Simulation summary

r2SCAN meta-GGA predicts that monoclinic Sn6SSe3Te2 (C2/m) (+2.4% biaxial strain in the (001) plane) has a mean atomic volume of 29 A^3/atom.

PET-MAD-S 1.6 (machine-learned potential) gives orthorhombic In8CuAg3 (C222) (-3% biaxial strain in the (001) plane) a mean atomic volume of 21 A^3/atom.

PET-MAD-S 1.6 (machine-learned potential) gives tetragonal rutile stannic oxide (+0.5% biaxial strain in the (001) plane) a mean atomic volume of 12 A^3/atom. As measured, unstrained SnO2 (P42/mnm) has a volume of 11.92 Å³/atom (diffraction).

PET-OMat-S (machine-learned potential) predicts that trigonal ordered AlAs0.5Sb0.5 (P3m1) has a mean atomic volume of 27 A^3/atom.

PBE+U gives tetragonal Ni11CoO16 (P-4m2) a mean atomic volume of 10 A^3/atom.

MACE-MPA-0 (machine-learned potential) gives GaAlP2 (Cm) a mean atomic volume of 21 A^3/atom.

DFT (PBEsol) predicts that trigonal Co2PCl (P3m1) has a mean atomic volume of 14 A^3/atom.

DFT (PBE) gives orthorhombic Sn2Co4Nd2Ge3 (Cmcm) a mean atomic volume of 19 A^3/atom.

r2SCAN meta-GGA gives Ta (Im-3m) a mean atomic volume of 18 A^3/atom. In the lab, Ta (Im-3m) shows a volume of 18.06 Å³/atom (diffraction).

r2SCAN meta-GGA gives orthorhombic TaVO4 (Cmc21) (at 10 GPa) a mean atomic volume of 11 A^3/atom.

rigid-ion Morse (force field) predicts that rhombohedral ordered Sn0.75Si0.25O2 (R-3) (+1% uniaxial strain along [11-20]) has a mean atomic volume of 10 A^3/atom.

DFT (PBE) predicts that hexagonal In2Co9Tm (P63/mmc) has a mean atomic volume of 14 A^3/atom.